Simulation summary

When intermetallic Dy6Co2Sn (space group Immm) is calculated with PBE, the unit-cell edge length a is 9.390 Å, the b is 9.658 Å and the lattice parameter c is 9.943 Å.
When yttrium titanium nitride (Y5Ti3N8) (space group R-3m) is calculated with r2SCAN, the unit-cell edge length a is 6.541 Å, the lattice parameter c is 16.13 Å, the mass per unit volume is 5.838 g/cm3 and the average nearest-neighbor distance is 2.266 Å.
When Al4BP5 (space group I-4m2) is calculated with HSE06, the unit-cell edge length a is 3.702 Å, the lattice parameter c is 27.07 Å, the mass per unit volume is 2.449 g/cm3 and the average nearest-neighbor distance is 2.274 Å.
When WVNbTaTe8 (space group Cm) (+4.5% biaxial strain in the (100) plane) is calculated with r2SCAN+rVV10, the unit-cell edge length a is 27.26 Å, the b is 3.815 Å, the lattice parameter c is 6.588 Å, the mass per unit volume is 7.640 g/cm3, the average nearest-neighbor distance is 2.777 Å and the shortest V nearest-neighbour distance is 2.773 Å.
We ran r2SCAN on intermetallic BaPb3 (space group R-3m) and found that its unit-cell edge length a is 7.393 Å, its lattice parameter c is 26.10 Å, its mass per unit volume is 9.180 g/cm3, its average nearest-neighbor distance is 3.380 Å, its shortest Ba nearest-neighbour distance is 3.696 Å and its d_max from Ba to its first coordination shell is 3.758 Å. When it is measured, a = 7.291, c = 25.644 Å (diffraction) and the density is 9.62 g/cm³ (Mg3In type, single crystal, X-ray density, single-crystal X-ray diffraction).
When MnAuZn6 (space group P4/mmm) (spins alternating (100) planes) is calculated with PBEsol, the unit-cell edge length a is 3.844 Å, the lattice parameter c is 7.544 Å, the mass per unit volume is 9.598 g/cm3 and the average nearest-neighbor distance is 2.645 Å.
We ran HSE06 on lead hafnium sulfide (PbHfS3) (space group R3c) (-1.6% biaxial strain in the (0001) plane) and found that its unit-cell edge length a is 6.808 Å, its lattice parameter c is 17.52 Å, its mass per unit volume is 6.825 g/cm3, its average nearest-neighbor distance is 2.565 Å, its shortest Pb nearest-neighbour distance is 2.928 Å and its d_max from Pb to its first coordination shell is 2.942 Å. When unstrained PbHfS3 (orthorhombic, Pnma) is measured, the density is 6.84 g/cm³ (X-ray density).
When wurtzite CdTe (space group P63mc) is calculated with HSE06, the unit-cell edge length a is 4.636 Å, the lattice parameter c is 7.597 Å, the mass per unit volume is 5.638 g/cm3, the average nearest-neighbor distance is 2.841 Å, the shortest Te nearest-neighbour distance is 2.841 Å and the d_max from Te to its first coordination shell is 2.846 Å. In experiments on it, a = 4.57, c = 7.47 Å (hexagonal) and the density is 5.9 g/cm³ (wurtzite, 300 K).
We ran PBEsol on intermetallic Sc2Ti2Ir3 (space group R-3m) and found that its unit-cell edge length a is 4.348 Å, its lattice parameter c is 21.95 Å, its mass per unit volume is 10.57 g/cm3, its average nearest-neighbor distance is 2.658 Å, its shortest Ir nearest-neighbour distance is 2.598 Å and its d_max from Ir to its first coordination shell is 3.008 Å.
We ran r2SCAN on Cd3SbBr3 (space group Pm-3m) (-1.2% biaxial strain in the (111) plane) and found that its unit-cell edge length a is 5.822 Å, its mass per unit volume is 5.881 g/cm3, its average nearest-neighbor distance is 2.911 Å, its shortest Cd nearest-neighbour distance is 2.911 Å, its d_max from Cd to its first coordination shell is 2.911 Å and its out-of-plane strain normal to (111) is 1.286 %.
When intermetallic Ti3Nb (space group Pmmn) is calculated with r2SCAN, the unit-cell edge length a is 4.715 Å, the b is 5.623 Å, the lattice parameter c is 5.261 Å, the mass per unit volume is 5.632 g/cm3, the average nearest-neighbor distance is 2.760 Å and the shortest Ti nearest-neighbour distance is 2.748 Å.
When iron oxide (FeO4) (space group C2/c) (at 1.5 GPa) is calculated with HSE06+D3, the unit-cell edge length a is 8.838 Å and the mass per unit volume is 2.995 g/cm3.